| crystal | space group | system | functional | remark | result | measured |
|---|---|---|---|---|---|---|
| orthorhombic Ga2Al3Sb5 | #44 | biaxially strained by -0.75% in the (100) plane | rSCAN | - | hole effective mass (harmonic mean over directions) 0.154 m0 | - |
| alpha-mercuric iodide | - | - | HSE06@PBE | - | calculated energy band gap 1.9 eV | band gap = 2.13 eV (tetragonal, 300 K, direct) |
| tetragonal HZO | #88 | +0.5% strain applied along the [001] axis | GGA-PBE | - | cell volume per atom 11 Å³ per atom | - |
| orthorhombic Cr3PtB2C | #63 | - | GGA-PBE | - | cell volume per atom 10 Å³ per atom | - |
| orthorhombic platinum monogermanide | - | biaxially strained by -3.6% in the (001) plane | DFT-LDA | - | density of electronic states g(E) within roughly 0.2 eV on either side of the Fermi level 0.272 states/eV per atom | - |
| Na3LiMnO3 | Cc | - | PBE+U | - | largest local magnetic moment (spin contribution) 4.450 Bohr magnetons | - |
| cubic In3Bi | #225 | lattice fixed to that of Li3Bi | PBE+D3(BJ) | doubtful | density of electronic states g(E) within roughly 0.2 eV on either side of the Fermi level 0.481 states/eV per atom; ⟨vF⟩ 11.46 10⁵ m/s | - |
| beta-nickel monoaluminide | - | - | LAK | - | cell volume per atom 12 Å³ per atom | volume = 11.96 Å³/atom (diffraction) |